LaScO3 (space group P3m1), on the lattice of LaYO3 by HSE03 -> calculated energy band gap 4.70 eV; vs experiment: unstrained LaScO3 (Pnma): band gap 6.0 eV (onset of optical conductivity)
Pb3Hf2O7 (space group I4/mmm), at 1.5 GPa by r2SCAN -> calculated E$_g$ (direct) 2.485 eV
LiInO2 (space group I41/amd), +3.6% biaxial strain in the (001) plane, other dimensions held by PBEsol -> calculated E$_g$ (direct) 2.187 eV
NbSi$_4$C$_3$Ge$_2$ (space group No. 156), at 3 GPa by PBEsol -> (V − V$_0$)/V$_0$ -2.123 %
Sn$_3$C$_2$Ge (space group No. 156) by PET-OMat-S (machine-learned potential) -> C$_{44}$ 35.09 GPa, Poisson's ratio (Hill) 0.299, estimated Vickers hardness (empirical correlation) 5.192 GPa, longitudinal sound speed in the polycrystalline material 4.410 km/s, shear sound speed (polycrystalline) 2.360 km/s, Debye temperature (elastic) 287.7 K
L10 PtZn (space group P4/mmm) by LDA (remark: without LO-TO splitting) -> maximum zone-center phonon frequency (no LO-TO splitting) 215 1/cm
Na3Bi (space group Fm-3m), at 2 GPa by r2SCAN -> reciprocal of the direction-averaged inverse hole effective mass 0.138 m₀
Fe$_2$CoPd (space group No. 166), on the lattice of Fe2CoNi by PBEsol -> average nearest-neighbor distance 2.408 Å, mean Pd-site bond distance (CN = 12) 2.524 Å
InSn (space group No. 67) by r2SCAN -> formation energy per atom 0.11 eV atom⁻¹
WO$_2$, 2D sheet by PBE0@PBE -> calculated E$_g$ (direct) 3.394 eV
AuMnSi (space group No. 216) by PBEsol -> magnetic moment per atom 1.33 μB per atom
HfSiSe (space group No. 129), -1% biaxial strain in the (001) plane by PBEsol (remark: doubtful) -> strain energy 2.514 meV per atom